PrRh2Si2 (I4/mmm): theory against experiment

Band gap: calculated: vdW-DF2 0.00 eV; HSE06 hybrid DFT 0.00 eV; r2SCAN meta-GGA 0.00 eV; PBEsol+U+SOC 0.00 eV; GGA-PBEsol 0.00 eV; PBEsol+U 0.00 eV; HSE12s 0.00 eV | experiment: 0 eV (ThCr2Si2-type body-centred tetragonal, metallic, no gap)